Simulation summary

AgCuAl2Te4 (#82), +1% biaxial strain parallel to (100)
functional: evGW0@r2SCAN
theoretical smallest direct gap: 2.027 eV

ordered Mg0.2Cd0.4Zn0.4S (#44), -1% biaxial strain parallel to (001)
functional: DFT (LDA)
theoretical smallest direct gap: 1.432 eV

CuBiW2O8 (#1), -0.5% biaxial strain parallel to (001)
functional: DFT-PBEsol
theoretical smallest direct gap: 1.288 eV
observed: unstrained CuBiW2O8 (P1): smallest direct gap 1.95 eV (powder, optical absorption)

ordered LiIn0.5Ga0.5Se2 (#82), using the Li2InGaS4 cell parameters
functional: SCAN+rVV10
theoretical smallest direct gap: 2.754 eV

ordered Hf0.5Zr0.5O2 (#119), pressurized to 2.5 GPa
functional: DFT-HSE06
theoretical smallest direct gap: 5.766 eV

AlAs, under biaxial strain of +1.5% in the (001) plane, other dimensions fixed
functional: DD-RSH-CAM
theoretical smallest direct gap: 2.529 eV
observed: unstrained AlAs (zincblende, F-43m): smallest direct gap 3.03 eV (300 K, excitonic gap, high impurity content, photoluminescence)

Ca3SeC3 (P-6m2), -2.25% uniaxial strain along [0001]
functional: B3LYP
theoretical smallest direct gap: 3.238 eV
energy relative to the unstrained cell: 4.058 meV/atom
uniaxial stress, positive in tension: -2.965 GPa

LiO (#136), [100] axis strained by +1.6%, remaining dimensions unchanged
functional: DFT-HSE06
theoretical smallest direct gap: 5.922 eV
energy relative to the unstrained cell: 0.458 meV/atom
uniaxial stress, positive in tension: 0.951 GPa
observed: unstrained LiO (P63/mmc): optical gap 3.0 eV (powder, 295 K, UV/Vis diffuse reflectance)

Li2MgGeTe4 (I-4)
functional: r2SCANh
theoretical smallest direct gap: 2.175 eV

ordered K0.5Li0.5CuBr2 (#23), [010] axis strained by +1%, remaining dimensions unchanged
functional: HISS
theoretical smallest direct gap: 5.106 eV

TiS3 (#63), -1.5% biaxial strain parallel to (010)
functional: HSEsol
theoretical smallest direct gap: 0.881 eV
observed: unstrained TiS3 (P21/m): band gap 1.3 eV

PbCl4 (C2/c), at 1.5 GPa
functional: evGW@r2SCAN
theoretical smallest direct gap: 4.070 eV

ordered Ba0.5Ca0.5F2 (#63)
functional: DFT-PBEsol
theoretical smallest direct gap: 5.996 eV

Cs2Al2P2S (#12)
functional: DFT-HSE06
theoretical smallest direct gap: 2.825 eV

3R-WS2 (R3m), +1.5% shear strain between [1-100] and [11-20]
functional: r2SCAN+rVV10
theoretical smallest direct gap: 1.969 eV
observed: unstrained WS2 (3R, R3m): smallest direct gap 2.06 eV (77 K, A exciton transition energy, exciton binding not added)

ordered Sc0.5Al0.5N (#123), -2.4% biaxial strain parallel to (001)
functional: DFT-HSE06
theoretical smallest direct gap: 1.711 eV
energy relative to the unstrained cell: 18.49 meV/atom
mean in-plane stress, positive in tension: -13.15 GPa

MoSnS4 (#82), using the HfSnS4 cell parameters
functional: SOGGA11-X
remark: doubtful
theoretical smallest direct gap: 1.208 eV

SnSi3 (Imm2), +1.6% uniaxial strain along [001], other dimensions held
functional: r2SCAN+rVV10
theoretical smallest direct gap: 0.371 eV

Rb2HfI6 (#148)
functional: evGW0@r2SCAN
theoretical smallest direct gap: 4.402 eV

CdSiF6 (#148)
functional: DD-RSH-CAM
theoretical smallest direct gap: 12.51 eV

HfO2 (#137), pressurized to 5 GPa
functional: DFT-HSE06
theoretical smallest direct gap: 6.481 eV
observed: HfO2 (phase not stated) at ambient pressure: smallest direct gap 5.9 eV

ordered Ba2Si0.5Ge0.5S2Se2 (#6), [010] axis strained by +1.5%, remaining dimensions unchanged
functional: r2SCAN+D3(BJ)-ATM
theoretical smallest direct gap: 2.607 eV

HP1-SiS2 (P21/c), +2.4% uniaxial strain along [010], other dimensions held
functional: DFT-r2SCAN
theoretical smallest direct gap: 3.933 eV

ordered In0.25Al0.75P0.5Sb0.25As0.25 (#38), pressurized to 6 GPa
functional: DFT-HSE06
theoretical smallest direct gap: 0.650 eV

Cd2ZnSeTe2 (#119), [001], [100] shear strain component = +1.2%
functional: DFT-HSE06
theoretical smallest direct gap: 1.470 eV
energy relative to the unstrained cell: 0.342 meV/atom
shear stress: 0.294 GPa

Ba2LaBiO6 (#148)
functional: DFT (LDA)
theoretical smallest direct gap: 2.356 eV
observed: Ba2LaBiO6 (monoclinic double perovskite, C2/m): optical gap 1.77 eV (powder, diffuse reflectance)

full-Heusler Fe2GaV, under biaxial strain of -2.25% in the (001) plane, other dimensions fixed
functional: DFT-r2SCAN
remark: doubtful: the gap is so narrow that the bands may be crossed or inverted
theoretical smallest direct gap: 0.432 eV

Sr3CaO4 (Cmmm)
functional: B3LYP
theoretical smallest direct gap: 5.202 eV

ordered Mg0.5Hg0.5Te (#156), using the CdHgTe2 cell parameters
functional: DFT-r2SCAN
theoretical smallest direct gap: 0.569 eV

SrAl2S2Se2 (#66)
functional: HSE12
theoretical smallest direct gap: 4.737 eV

BaBi2O4 (C2/m), -1.2% biaxial strain in the (100) plane
functional: RS-DDH
theoretical smallest direct gap: 4.269 eV

AgAuAl2O4 (#187), [0001] axis strained by +3%, remaining dimensions unchanged
functional: TASK
theoretical smallest direct gap: 2.585 eV